Simulation summary

Q: What does DFT (r2SCAN) give for phosphorus at the nitrogen position in Zr3CN (space group R3c) (sublattice concentration 1/6)?
A: The DOS within ~0.4 eV of EF is 0.582 states/eV per atom.

Task: estimate the DFT-PBEsol result for a neutral vacant niobium site in ordered Ta0.6Nb0.4C (space group C2/m) (supercell size: 30 atoms, reference: pure elements).
Answer: defect formation enthalpy ΔHf 4.37 eV

Task: estimate the DFT-PBEsol result for cuprostibite (Cu2Sb).
Answer: DOS within ~0.2 eV of EF 0.292 states/eV per atom

Task: estimate the DFT-PBEsol result for B12P6As3Bi2Sb (space group Pm).
Answer: ΔH_mix relative to B4P2AsSb (Pmm2) and B4P2AsBi (Pmm2) 0.645 meV atom⁻¹

Task: estimate the DFT-PBEsol result for a neutral vacant silicon site in zinc-blende SiC (54-atom simulation cell, C-rich chemical potentials).
Answer: defect formation enthalpy ΔHf 7.20 eV

Task: estimate the DFT (r2SCAN) result for CoNi2Si6 (space group C2/m).
Answer: DOS within ~0.4 eV of EF 0.155 states/eV per atom

Q: What does DFT (r2SCAN) give for a (001)-oriented surface of Zr2Ag (space group I4/mmm) (t_film = 6.0 Å) (remark: doubtful: it includes the strain energy of another functional's geometry)?
A: The surface energy γ is 2.41 J m⁻².

Task: estimate the DFT (LDA) result for a neutral Ta vacancy in TaNbRu6 (space group P4/mmm) (32-atom cell).
Answer: mean outward displacement of first-shell atoms from the defect site -0.083 Å and maximum host-atom displacement 0.102 Å

Q: What does PBEsol+U give for a (0001)-oriented surface of ilmenite-type NiTiO3 (t_film = 9.2 Å) (remark: doubtful: it includes the strain energy of another functional's geometry)?
A: The surface energy γ is 1.15 J m⁻².

Task: estimate the DFT-PBE result for a (010)-oriented surface of Zn2SiO4 (space group Pbam) (t_film = 9.4 Å).
Answer: computed minimum direct band gap 2.070 eV
Measurements on bulk Zn2SiO4 (willemite, R-3) find a band gap of 5.4 eV.

Task: estimate the DFT-PBE result for the (010) surface of YTaO4 (space group P21/c) (9.9 Å film).
Answer: valence band maximum below the vacuum level 7.32 eV

Q: What does MACE-MPA-0 (machine-learned potential) give for a neutral oxygen interstitial defect in FeB-type TiSi (32-atom simulation cell, Si-rich chemical potentials)?
A: The defect formation enthalpy ΔHf is -1.74 eV.

Task: estimate the SevenNet-l3i5 (machine-learned potential) result for the (001) surface of CdHfO3 (space group C2/m) (7.1 Å film).
Answer: surface energy γ 0.84 J m⁻²

Q: What does r²SCAN+D3(BJ) give for S substituting for N (site 3 of 4) in Ge3N4 (space group P31c) (1 in 16) (remark: doubtful: it includes the strain energy of another functional's geometry)?
A: The ΔE_sub is 2.65 eV.

Task: estimate the PET-MAD-S 1.6 (machine-learned potential) result for B1 NaBr.
Answer: volume 26.3 Å³/atom
Measurements on it find a volume of 26.65 Å³/atom (305 K, diffraction).

Task: estimate the DFT-PBEsol result for a (110)-oriented surface of YPtZn (space group I4mm) (t_film = 7.5 Å).
Answer: work function Φ 3.63 eV

Q: What does DFT-PBE give for RuNiSi2 (space group Pmn2_1)?
A: The unit-cell parameter a is 3.048 Å, the cell length b is 5.463 Å, the c-axis lattice parameter is 6.247 Å, the density is 6.894 g/cm^3, the nearest-neighbor distance averaged over all atoms is 2.353 Å and the minimum atomic pair distance r_min is 2.349 Å.

Task: estimate the RPBE+D3 result for a 2D sheet of BaSnF4 (space group P4/nmm) (N = 2 layers).
Answer: valence band maximum below the vacuum level 5.46 eV

Task: estimate the DFT (r2SCAN) result for a (010)-oriented surface of ordered TiSi0.5Ge0.5 (space group P-6m2) (t_film = 3.5 Å).
Answer: work function Φ 4.53 eV

Q: What does DFT-PBEsol give for a (10-10)-oriented surface of wurtzite HgS (space group P6_3mc) (t_film = 14.4 Å)?
A: The electron affinity is 5.23 eV.

Q: What does hybrid DFT (HSE06) give for a (311)-oriented surface of strontiofluorite (SrF2) (t_film = 13.9 Å) (remark: doubtful: the cell's symmetry or starting geometry may have kept it from a lower structure)?
A: The computed electronic band gap is 7.00 eV.

Q: What does DFT-PBEsol give for Cu2GaAlSe4 (space group I-4)?
A: The unit-cell parameter a is 5.569 Å and the c-axis lattice parameter is 11.05 Å.

Task: estimate the WC result for the (010) surface of CoPd2Ni3 (space group Amm2) (7.5 Å film) (remark: doubtful: it includes the strain energy of another functional's geometry).
Answer: surface energy γ 2.41 J m⁻²

Task: estimate the DFT-PBEsol result for a (10-10)-oriented surface of L11 NiCu (t_film = 4.3 Å).
Answer: nearest-neighbor distance averaged over all atoms 2.369 Å, slab thickness between the outermost nuclei 3.363 Å and minimum atomic pair distance r_min 2.336 Å

Q: What does vdW-DF-C09 give for a neutral molybdenum-on-tantalum antisite defect (site 2 of 2) in TaMoN2 (space group P3m1) (periodic cell with 32 atoms)?
A: The DOS within ~0.4 eV of EF is 0.319 states/eV per atom.

Task: estimate the PBE+D3(BJ) result for rhenium at the molybdenum position (site 3 of 4) in ordered MoS1.75Te0.25 (space group Pm) (12.5% Re substitution).
Answer: unit-cell parameter a 5.490 Å, cell length b 3.171 Å, c-axis lattice parameter 12.40 Å, average distance from the impurity site to the 6 nearest atoms 2.497 Å and per-atom volume change ΔV/V0 -0.957 %

Q: What does DFT-PBEsol give for a (110)-oriented surface of Fe (space group Fm-3m) (t_film = 8.4 Å) (remark: doubtful)?
A: The surface energy γ is 3.65 J m⁻².
In the lab, Fe (phase not stated) shows a mean surface energy of 2.08 J/m² (at melting point).

Q: What does DFT-PBE give for a (100)-oriented surface of AgAl6 (space group C2/m) (t_film = 8.7 Å)?
A: The work function Φ is 4.30 eV.

Task: estimate the PBE0@PBE result for the (100) surface of SrZnPF (space group P4/nmm) (6.1 Å film).
Answer: computed minimum direct band gap 2.341 eV

Q: What does WC give for a (001)-oriented surface of GaCl2 (space group Pnna) (t_film = 14.2 Å)?
A: The electron affinity is 3.16 eV.

Task: estimate the DFT-PBE result for AlB3P4 (space group P-43m).
Answer: computed electronic band gap 0.95 eV

Q: What does DFT (r2SCAN) give for the (100) surface of NiFe (space group C2/m) (4.1 Å film)?
A: The DOS within ~0.2 eV of EF is 0.877 states/eV per atom, the spin polarization around the Fermi energy is -65.95 % and the maximum spin magnetic moment on a single atom is 3.076 Bohr magnetons.